We ran DFT-r2SCAN on GaAl5N5As [R3] and found that its volumetric mass density is 3.975 g cm⁻³, its nearest-neighbor distance averaged over all atoms is 1.950 angstrom, its lattice parameter a is 5.654 angstrom, its lattice constant c is 15.83 angstrom and its average nearest-neighbor distance at the 4-coordinate As site is 2.287 angstrom. We ran DFT-HSE06 on K3NaO2 [P-4m2] and found that its volumetric mass density is 2.362 g cm⁻³, its nearest-neighbor distance averaged over all atoms is 2.686 angstrom, its lattice parameter a is 4.410 angstrom, its lattice constant c is 6.229 angstrom and its average nearest-neighbor distance at the 8-coordinate O site is 2.700 angstrom. We ran DFT-r2SCAN on Ti2Pt [I4/mmm] and found that its volumetric mass density is 10.15 g cm⁻³, its nearest-neighbor distance averaged over all atoms is 2.726 angstrom, its lattice parameter a is 3.146 angstrom, its lattice constant c is 9.615 angstrom and its average nearest-neighbor distance at the 8-coordinate Pt site is 2.726 angstrom. We ran DFT-r2SCAN on In₄NP₂As [Pmm2, #25] and found that its volumetric mass density is 5.406 g cm⁻³, its nearest-neighbor distance averaged over all atoms is 2.445 angstrom, its lattice parameter a is 4.061 angstrom, its unit-cell parameter b is 4.067 angstrom, its lattice constant c is 11.35 angstrom and its average distance from the In site to its first coordination shell is 2.459 angstrom. When Rb₂ZnI₃Cl [Immm, #71] is calculated with DFT-r2SCAN, the volumetric mass density is 4.087 g cm⁻³, the nearest-neighbor distance averaged over all atoms is 2.977 angstrom, the lattice parameter a is 5.092 angstrom, the unit-cell parameter b is 5.706 angstrom, the lattice constant c is 18.25 angstrom and the average nearest-neighbor distance at the 2-coordinate Zn site is 2.546 angstrom. We ran DFT-r2SCAN on Y2Fe2Ga [Immm] and found that its volumetric mass density is 6.051 g cm⁻³, its nearest-neighbor distance averaged over all atoms is 2.682 angstrom, its lattice parameter a is 4.183 angstrom, its unit-cell parameter b is 5.338 angstrom, its lattice constant c is 8.830 angstrom and its average nearest-neighbor distance at the 10-coordinate Fe site is 2.846 angstrom. When CuPb₂P₃ [Imm2, #44] is calculated with DFT-r2SCAN, the volumetric mass density is 6.452 g cm⁻³, the nearest-neighbor distance averaged over all atoms is 2.399 angstrom, the lattice parameter a is 4.118 angstrom, the unit-cell parameter b is 12.40 angstrom, the lattice constant c is 5.754 angstrom and the average nearest-neighbor distance at the 4-coordinate Pb site is 2.653 angstrom. We ran DFT-r2SCAN on TiIr₇ [Fm3̄m, #225] (under biaxial strain of +2% in the (001) plane) and found that its volumetric mass density is 19.86 g cm⁻³, its nearest-neighbor distance averaged over all atoms is 2.726 angstrom, its shortest Ir–neighbor distance in the first coordination shell is 2.726 angstrom, its largest Ir–ligand distance in the first coordination shell is 2.774 angstrom and its relative change in the (001) interplanar spacing is -1.597 %. We ran DFT-r2SCAN on Cs2TaBiO6 [Fm-3m] and found that its volumetric mass density is 8.335 g cm⁻³, its nearest-neighbor distance averaged over all atoms is 2.230 angstrom, its lattice parameter a is 8.430 angstrom and its average nearest-neighbor distance at the 12-coordinate Cs site is 2.982 angstrom. When Cs₂Ag₂ZnHgSe₄ [C222, #21] is calculated with DFT-HSE06, the volumetric mass density is 6.134 g cm⁻³, the nearest-neighbor distance averaged over all atoms is 2.858 angstrom, the lattice parameter a is 6.219 angstrom, the unit-cell parameter b is 14.94 angstrom, the lattice constant c is 6.198 angstrom and the average distance between Hg and its 8 nearest neighbours is 2.960 angstrom. When AlGaN₂ [P4/mmm, #123] is calculated with DFT-r2SCAN, the volumetric mass density is 5.850 g cm⁻³, the nearest-neighbor distance averaged over all atoms is 2.068 angstrom, the average distance between Al and its 6 nearest neighbours is 2.068 angstrom and the average distance between Ga and its 6 nearest neighbours is 2.068 angstrom. We ran DFT-r2SCAN on MgAu₃In₂ [P3̄m1, #164] and found that its volumetric mass density is 11.83 g cm⁻³, its nearest-neighbor distance averaged over all atoms is 2.830 angstrom, its lattice parameter a is 4.614 angstrom, its lattice constant c is 6.430 angstrom and its average nearest-neighbor distance at the 8-coordinate Au site is 2.929 angstrom. We ran DFT-r2SCAN on Be₂Cd₃SSe₄ [Imm2, #44] and found that its volumetric mass density is 5.090 g cm⁻³, its nearest-neighbor distance averaged over all atoms is 2.348 angstrom, its lattice parameter a is 3.969 angstrom, its unit-cell parameter b is 20.47 angstrom, its lattice constant c is 5.648 angstrom and its average nearest-neighbor distance at the 4-coordinate Be site is 2.293 angstrom. We ran DFT-r2SCAN on Co₂Sn₃ [P3̄m1, #164] and found that its volumetric mass density is 8.993 g cm⁻³, its nearest-neighbor distance averaged over all atoms is 2.622 angstrom, its lattice parameter a is 4.397 angstrom, its lattice constant c is 5.226 angstrom and its average distance from the Sn site to its first coordination shell is 2.841 angstrom. We ran DFT-PBEsol on Zn₂RuGa₃ [R3̄m, #166] and found that its volumetric mass density is 7.913 g cm⁻³, its nearest-neighbor distance averaged over all atoms is 2.599 angstrom, its lattice parameter a is 5.227 angstrom, its lattice constant c is 11.73 angstrom and its average nearest-neighbor distance at the 16-coordinate Zn site is 3.014 angstrom. When KC₂O₂ [C2/m, #12] is calculated with DFT-PBEsol, the volumetric mass density is 1.958 g cm⁻³, the nearest-neighbor distance averaged over all atoms is 1.542 angstrom, the lattice parameter a is 12.49 angstrom, the unit-cell parameter b is 6.755 angstrom, the lattice constant c is 3.876 angstrom and the conventional-cell β is 99.22 deg. When Ta₂GeSi₃ [Cm, #8] is calculated with DFT-r2SCAN, the volumetric mass density is 9.636 g cm⁻³, the nearest-neighbor distance averaged over all atoms is 2.683 angstrom, the lattice parameter a is 8.860 angstrom, the unit-cell parameter b is 3.296 angstrom, the lattice constant c is 6.595 angstrom and the conventional-cell β is 111.8 deg. When MoSi₂ (molybdenum disilicide) [P4/mmm, #123] is calculated with DFT-r2SCAN, the volumetric mass density is 5.328 g cm⁻³, the nearest-neighbor distance averaged over all atoms is 2.426 angstrom, the lattice parameter a is 3.021 angstrom, the lattice constant c is 5.194 angstrom and the average nearest-neighbor distance at the 8-coordinate Mo site is 2.564 angstrom. As measured, MoSi2 (C11b, I4/mmm) has a density of 6.21 g/cm³. When In₅GaTe₄ [C2/m, #12] is calculated with DFT-r2SCAN, the volumetric mass density is 6.392 g cm⁻³, the nearest-neighbor distance averaged over all atoms is 3.056 angstrom, the lattice parameter a is 18.54 angstrom, the unit-cell parameter b is 4.334 angstrom, the lattice constant c is 7.534 angstrom and the conventional-cell β is 97.73 deg. We ran DFT-r2SCAN on Mo₅GeSi₄ [P4/mmm, #123] and found that its volumetric mass density is 7.806 g cm⁻³, its nearest-neighbor distance averaged over all atoms is 2.628 angstrom, its lattice parameter a is 3.057 angstrom, its lattice constant c is 15.14 angstrom and its average distance from the Mo site to its first coordination shell is 2.738 angstrom. When SrF₂ (strontium fluoride) [P6̄2m, #189] is calculated with DFT-r2SCAN, the volumetric mass density is 4.781 g cm⁻³, the nearest-neighbor distance averaged over all atoms is 2.493 angstrom, the lattice parameter a is 6.384 angstrom, the lattice constant c is 3.709 angstrom and the average nearest-neighbor distance at the 9-coordinate Sr site is 2.566 angstrom. Experiment gives SrF2 (Fm-3m) a density of 4.24 g/cm³ (293 K). We ran DFT-r2SCAN on Cu₅Al [F4̄3m, #216] and found that its volumetric mass density is 7.648 g cm⁻³, its nearest-neighbor distance averaged over all atoms is 2.501 angstrom, its lattice parameter a is 6.690 angstrom and its average nearest-neighbor distance at the 16-coordinate Al site is 2.804 angstrom. We ran DFT-PBEsol on Lu₄Au₃Li [P4/mmm, #123] and found that its volumetric mass density is 12.57 g cm⁻³, its nearest-neighbor distance averaged over all atoms is 2.987 angstrom, its lattice parameter a is 3.521 angstrom, its lattice constant c is 13.82 angstrom and its average nearest-neighbor distance at the 14-coordinate Lu site is 3.233 angstrom. We ran DFT-r2SCAN on Rb₂LiIrI₄Br₂ [C2/m, #12] and found that its volumetric mass density is 4.826 g cm⁻³, its nearest-neighbor distance averaged over all atoms is 2.790 angstrom, its lattice parameter a is 13.41 angstrom, its unit-cell parameter b is 7.911 angstrom, its lattice constant c is 6.847 angstrom and its conventional-cell β is 100.6 deg. We ran DFT-r2SCAN on LaFeGe₃ [I4mm, #107] and found that its volumetric mass density is 7.298 g cm⁻³, its nearest-neighbor distance averaged over all atoms is 2.468 angstrom, its lattice parameter a is 4.340 angstrom, its lattice constant c is 9.969 angstrom and its average nearest-neighbor distance at the 5-coordinate Fe site is 2.330 angstrom. Experimentally, it has a = 4.368 Å (single crystal, 300 K, single-crystal X-ray diffraction). When Ta₃Pd [Pm3̄n, #223] is calculated with DFT-r2SCAN, the volumetric mass density is 15.60 g cm⁻³, the nearest-neighbor distance averaged over all atoms is 2.662 angstrom, the lattice parameter a is 5.171 angstrom and the average nearest-neighbor distance at the 12-coordinate Pd site is 2.890 angstrom. We ran DFT-r2SCAN on CaGaP [P4/nmm, #129] and found that its volumetric mass density is 3.328 g cm⁻³, its nearest-neighbor distance averaged over all atoms is 2.460 angstrom, its lattice parameter a is 4.069 angstrom, its lattice constant c is 8.488 angstrom and its average nearest-neighbor distance at the 5-coordinate Ca site is 2.886 angstrom. When ZnHgSe₂ [Cm, #8] is calculated with DFT-r2SCAN, the volumetric mass density is 6.780 g cm⁻³, the nearest-neighbor distance averaged over all atoms is 2.512 angstrom, the lattice parameter a is 15.46 angstrom, the unit-cell parameter b is 4.159 angstrom, the lattice constant c is 7.269 angstrom and the conventional-cell β is 117.4 deg. When Pd₂MgCu₃ [P4/mmm, #123] is calculated with DFT-r2SCAN, the volumetric mass density is 8.620 g cm⁻³, the nearest-neighbor distance averaged over all atoms is 2.598 angstrom, the lattice parameter a is 3.120 angstrom, the lattice constant c is 8.465 angstrom and the average nearest-neighbor distance at the 8-coordinate Mg site is 2.665 angstrom. We ran DFT-r2SCAN on Cu3Au-type Mn₃Ge and found that its volumetric mass density is 7.282 g cm⁻³, its nearest-neighbor distance averaged over all atoms is 2.675 angstrom, its lattice parameter a is 3.783 angstrom and its average nearest-neighbor distance at the 12-coordinate Mn site is 2.675 angstrom. In experiments on it, a = 3.802 Å (powder, X-ray Rietveld refinement). When vacancy-ordered double perovskite Cs2HfBr6 [Fm-3m] is calculated with DFT-HSE06, the volumetric mass density is 4.431 g cm⁻³, the nearest-neighbor distance averaged over all atoms is 2.912 angstrom, the lattice parameter a is 11.15 angstrom and the average distance from the Br site to its first coordination shell is 2.617 angstrom. In experiments on it, a = 10.91 Å (K2PtCl6 type). We ran DFT-r2SCAN on zinc blende beryllium oxide (under biaxial strain of +1% in the (110) plane) and found that its volumetric mass density is 2.976 g cm⁻³, its nearest-neighbor distance averaged over all atoms is 1.649 angstrom, its shortest O–neighbor distance in the first coordination shell is 1.649 angstrom, its largest O–ligand distance in the first coordination shell is 1.661 angstrom and its relative change in the (110) interplanar spacing is -0.366 %. In experiments on unstrained BeO (alpha, hexagonal, P63mc), the density is 3 g/cm³.